First-principles data

Formula; Space group; Case; experiment; Method; Remark; Result
LaAu3SiAl; P2/m; -3% uniaxial strain along [100]; -; GGA-PBE; -; cell volume per atom 20 Å3/atom
BaSrHfNbO6; #47; -; -; r2SCAN meta-GGA; doubtful: it includes the strain energy of another functional's geometry; enthalpy of formation -3.4 eV/atom
cubic PbTiO3; Pm-3m; -; PbTiO3 (P4mm): volume 12.68 Å³/atom (298 K, diffraction); GGA-PBE; -; cell volume per atom 13 Å3/atom
InGaPSb; #6; -; -; LAK; -; computed energy band gap 0.4 eV
GaAlAsSb; #156; -; -; GGA-PBEsol; -; "a-axis lattice constant 4.175 Å; c-axis lattice parameter 6.884 Å; theoretical density 4.689 g/cc; ⟨d_NN⟩ 2.521 Å"
B3AlN2As2; #156; -; -; GGA-PBE; -; computed energy band gap 0.0 eV
PdCoOSe; #160; -; -; GGA-PBEsol; -; bulk modulus B_0 143 GPa
zircon-type hafnium silicate; -; under uniaxial strain of +3.6% in the [100] direction, other dimensions fixed; unstrained HfSiO4 (amorphous): band gap 6.0 eV; optB88-vdW; -; computed energy band gap 5.0 eV
Zr5Al2C3; #166; +1.5% uniaxial deformation along [11-20]; -; r2SCAN meta-GGA; -; "c-axis lattice parameter 51.61 Å; theoretical density 5.425 g/cc; ⟨d_NN⟩ 2.438 Å; minimum first-shell distance around Zr 2.252 Å; largest Zr–ligand distance in the first coordination shell 2.402 Å; average strain perpendicular to the loading direction -0.297 %"
Pt4GeV; #187; -; -; r2SCAN meta-GGA; -; "a-axis lattice constant 4.354 Å; c-axis lattice parameter 5.536 Å; theoretical density 16.52 g/cc; ⟨d_NN⟩ 2.574 Å; minimum first-shell distance around V 2.514 Å; largest V–ligand distance in the first coordination shell 2.852 Å"
K2TiF6; P-3m1; +4.5% shear strain between [11-20] and [1-100]; -; PET-OMat-S (machine-learned potential); -; "strain energy per atom 1.753 meV/atom; shear stress σ_s 0.787 GPa"
ordered Ga0.5Al0.5N; #156; under uniaxial strain of +2% in the [1-100] direction, other dimensions fixed; -; GGA-PBE; -; average electron effective mass 0.22 m₀
LaTiRu2O6; #146; -; -; MACE-MPA-0 (machine-learned potential); without LO-TO splitting; highest Γ-point phonon frequency 556 cm^-1
aluminium chloride; #167; -; -; GGA-PBE; -; bulk modulus B_0 36 GPa
cadmium bromide; -; free-standing 2D crystal, in the CdCl2 lattice; -; r2SCAN meta-GGA; -; CBM depth below vacuum 3.4 eV
cubic Rb3Bi; #225; +0.8% uniaxial deformation along [110]; -; GGA-PBEsol; doubtful: the gap is so narrow that the bands may be crossed or inverted; computed direct gap E_g,dir 0.215 eV